With r2SCAN, we obtain for wolframite-type indium vanadate ((001) biaxial strain, ε = -3%) (remark: without LO-TO splitting) a highest-frequency Γ mode without LO–TO splitting of 866 cm-1. As measured, unstrained InVO4 (Cmcm) has a highest zone-centre phonon of 918 cm⁻¹ (Raman).

With r2SCAN, we obtain for Ga2AlAs3 [I-4m2] (remark: without LO-TO splitting) a highest-frequency Γ mode without LO–TO splitting of 381 cm-1.

Calculations on orthorhombic Ca-La-Pd-Zn compound CaLaPdZn2 [#44] ((100) biaxial strain, ε = +1.2%) with HSE06 (remark: without LO-TO splitting) yield a highest-frequency Γ mode without LO–TO splitting of 212 cm-1.

With PET-OMAD-S (machine-learned potential), we obtain for tetragonal ordered Ga0.8Al0.2P [#82] (remark: without LO-TO splitting) a highest-frequency Γ mode without LO–TO splitting of 420 cm-1.

Calculations on tetragonal V-Mo compound V5Mo [#123] with r2SCAN (remark: without LO-TO splitting) yield a highest-frequency Γ mode without LO–TO splitting of 284 cm-1.

With HSE06, we obtain for cubic Cd-La-Y compound Cd4LaY [#216] (remark: without LO-TO splitting) a highest-frequency Γ mode without LO–TO splitting of 171 cm-1.

Calculations on CaLaNiCu [Amm2] (-3% uniaxial strain along [001]) with r2SCAN (remark: without LO-TO splitting) yield a highest-frequency Γ mode without LO–TO splitting of 180 cm-1.

With r2SCAN, we obtain for orthorhombic scandium tungsten nitride ScWN3 [#26] (remark: without LO-TO splitting) a highest-frequency Γ mode without LO–TO splitting of 936 cm-1.

With PET-OMAD-S+D3(BJ) (machine-learned potential), we obtain for rhombohedral boron monoselenide [#166] (under an applied pressure of 1.5 GPa) (remark: without LO-TO splitting) a highest-frequency Γ mode without LO–TO splitting of 1035 cm-1.

Calculations on monoclinic CsHTe3 [#4] with PBEsol (remark: without LO-TO splitting) yield a highest-frequency Γ mode without LO–TO splitting of 1405 cm-1.

Calculations on tetragonal iron cobalt tin germanide Fe8Co2SnGe [#139] with r2SCAN (remark: without LO-TO splitting) yield a highest-frequency Γ mode without LO–TO splitting of 289 cm-1.

With PBEsol, we obtain for orthorhombic In2Al2P3Bi [#38] (remark: without LO-TO splitting) a highest-frequency Γ mode without LO–TO splitting of 413 cm-1.